Computed values

When AgSbS2 (space group #166) is calculated with PBE+D3(BJ), the atomic volume is 20.9 Å^3/atom. Experimentally, AgSbS2 (C2/c) has a volume of 23.17 Å³/atom (diffraction).
When Ti4HfC2N3 (space group #44) ((001) in-plane biaxial strain of +2%) is calculated with PET-OMat-S (machine-learned potential), the atomic volume is 10.6 Å^3/atom.
We ran SevenNet-0 (machine-learned potential) on Cs2TeBrF6 (space group Fm-3m) and found that its atomic volume is 25.7 Å^3/atom.
We ran PET-OMAD-S (machine-learned potential) on CdPbSSe (space group R3m) (+1.5% biaxial strain in the (11-20) plane) and found that its atomic volume is 24.2 Å^3/atom.